First-principles data

LDA gives bridgmanite (magnesium metasilicate) (space group Pnma) a mean atomic volume of 8.0 Å^3/atom. Experimentally, it has a volume of 8.12 Å³/atom (diffraction).